Simulation summary

At the SevenNet-l3i5 (machine-learned potential) level, PtNiGe (P63/mmc) shows a bulk modulus of 182 GPa.
According to SevenNet-0 (machine-learned potential), Ba₂Hf₂O₅S (I4/mmm) has a bulk modulus of 143 GPa.
At the LDA level, BiSbSTe₂ (R3m) shows a bulk modulus of 51 GPa.
At the SevenNet-0 (machine-learned potential) level, LaHgAl₃ (I4mm) shows a bulk modulus of 73 GPa.
According to PET-OMat-S (machine-learned potential), AuAgSn₂ (P3m1) has a bulk modulus of 62 GPa.
At the PBEsol level, purple plague (Al₂Au) (Fm3̄m) shows a bulk modulus of 115 GPa.
At the PET-OMat-S (machine-learned potential) level, PbSiGe₂ (P4̄m2) shows a bulk modulus of 48 GPa.
At the PBEsol level, scandium nitride (Fm3̄m) (on the lattice of InN) shows a bulk modulus of 126 GPa. In experiments on ScN (Fm-3m), the bulk modulus is 221 GPa (powder, synchrotron XRD in a diamond anvil cell to 53.9 GPa).
At the PET-OMAD-S (machine-learned potential) level, Pd₂InBi (Pmn2₁) shows a bulk modulus of 105 GPa.
According to PET-OMat-S+D3(BJ) (machine-learned potential), willemite-II silicon nitride (I4̄3d) has a bulk modulus of 260 GPa. When Si3N4 (P63/m) is measured, the bulk modulus is 270 GPa (equation of state).
At the MACE-MPA-0 (machine-learned potential) level, CdHg₅Te₆ (P31m) shows a bulk modulus of 34 GPa.
At the PET-MAD-S 1.6+D3(BJ) (machine-learned potential) level, ordered Hg₀.₇₅Zn₀.₂₅S₀.₇₅Se₀.₂₅ (Pm) shows a bulk modulus of 59 GPa.
At the PET-MAD-S 1.6 (machine-learned potential) level, Ir4CdAlB4 (C2/m) shows a bulk modulus of 191 GPa.
At the PBEsol level, CrMoN2 (P-3m1) shows a bulk modulus of 379 GPa.
According to PBEsol, ordered Ba₀.₅Sr₀.₅ZrO₃ (P4/mmm) has a bulk modulus of 164 GPa.
At the vdW-DF-cx level, L12 YPt3 (Pm-3m) shows a bulk modulus of 198 GPa.